{"formula": "Zr₃GeO₈", "sg": "#121", "case": "W incorporated on the Ge sublattice (WGe), 1 in 4", "xc": "DFT (PBEsol)", "calculated widest gap near the Fermi level [eV]": 2.951, "calculated gap between filled and empty levels [eV]": 0.556}
{"formula": "hexagonal GaInO₃", "xc": "DD-PBE0", "calculated widest gap near the Fermi level [eV]": 3.635, "calculated gap between filled and empty levels [eV]": 3.635, "lab value": "GaInO3 (β-Ga2O3 type, C2/m): band gap = 3.3 eV (approximate)"}
{"formula": "Cd₇MgS₈", "sg": "#156", "case": "Hg incorporated on the Cd sublattice (HgCd) (site 2 of 3), 1 in 14", "xc": "HSE06 hybrid DFT", "calculated widest gap near the Fermi level [eV]": 2.284, "calculated gap between filled and empty levels [eV]": 2.284}
{"formula": "GeSiN₂O", "sg": "#25", "case": "neutral Si on the Ge site (SiGe), 40-atom cell", "xc": "r2SCAN meta-GGA", "remark": "doubtful: the cell isn't fully relaxed", "calculated widest gap near the Fermi level [eV]": 4.327, "calculated gap between filled and empty levels [eV]": 4.327}
{"formula": "wurtzite-stannite copper zinc silicon selenide", "case": "Sb incorporated on the Si sublattice (SbSi), 1 in 4", "xc": "HSE06 hybrid DFT", "calculated widest gap near the Fermi level [eV]": 0.610, "calculated gap between filled and empty levels [eV]": 0.380, "net spin moment of the cell [μB]": 1, "largest spin moment on one atom [μB]": 0.137, "lab value": "Cu2ZnSiSe4 (Pmn21): band gap = 2.35 eV (roughly, a direct gap, at room temperature, by electrolyte electroreflectance, on a single crystal)"}
{"formula": "NbSe₂I₂", "case": "2D form", "xc": "HSE06 hybrid DFT", "calculated widest gap near the Fermi level [eV]": 2.087, "calculated gap between filled and empty levels [eV]": 2.087}
{"formula": "CZTSe", "sg": "#121", "case": "Ga incorporated on the Cu sublattice (GaCu), 1 in 10", "xc": "HSE06 hybrid DFT", "remark": "doubtful", "calculated widest gap near the Fermi level [eV]": 0.380, "lab value": "undoped Cu2ZnSnSe4 (I-4): band gap = 1.0 eV (direct)"}
{"formula": "OsBa₂HO₆", "sg": "#8", "case": "neutral O-site vacancy (VO) (site 1 of 5), 30-atom cell", "xc": "r2SCAN meta-GGA", "remark": "not the ground state", "calculated widest gap near the Fermi level [eV]": 0.801, "calculated gap between filled and empty levels [eV]": 0.245}
{"formula": "Cd3Hg2ZnSe6", "sg": "Pm", "xc": "LC-ωPBE", "calculated widest gap near the Fermi level [eV]": 5.523, "calculated gap between filled and empty levels [eV]": 5.523}
{"formula": "strontium selenite", "sg": "#62", "xc": "HSE06 hybrid DFT", "calculated widest gap near the Fermi level [eV]": 5.361, "calculated gap between filled and empty levels [eV]": 5.361}
{"formula": "AlAgSSe", "sg": "#24", "xc": "HSE06 hybrid DFT", "calculated widest gap near the Fermi level [eV]": 2.667, "calculated gap between filled and empty levels [eV]": 2.667}
{"formula": "cesium tetrafluoroborate", "sg": "#62", "case": "K incorporated on the Cs sublattice (KCs), 1 in 4", "xc": "r2SCAN meta-GGA", "calculated widest gap near the Fermi level [eV]": 8.732, "calculated gap between filled and empty levels [eV]": 8.732}
{"formula": "InAl3P3As", "sg": "Cm", "case": "neutral As vacancy, 48-atom cell", "xc": "DD-r2SCANH", "remark": "doubtful", "calculated widest gap near the Fermi level [eV]": 1.124}
{"formula": "orthorhombic indium monosulfide", "case": "Bi incorporated on the In sublattice (BiIn), 6.25% Bi", "xc": "HSE06 hybrid DFT", "calculated widest gap near the Fermi level [eV]": 0.632, "calculated gap between filled and empty levels [eV]": 0.632, "lab value": "undoped InS (orthorhombic, Pnnm): band gap = 2.11 eV (single crystal, 10 K, optical absorption)"}
{"formula": "calcium tungstate", "sg": "#88", "xc": "PBE0", "calculated widest gap near the Fermi level [eV]": 6.604, "calculated gap between filled and empty levels [eV]": 6.604}
{"formula": "Zn2GeO4", "sg": "R-3", "case": "Sb substituting for Ge, 1 in 6", "xc": "HSE06 hybrid DFT", "calculated widest gap near the Fermi level [eV]": 3.204, "calculated gap between filled and empty levels [eV]": 0.000, "lab value": "undoped Zn2GeO4 (R-3): band gap = 4.9 eV (300 K)"}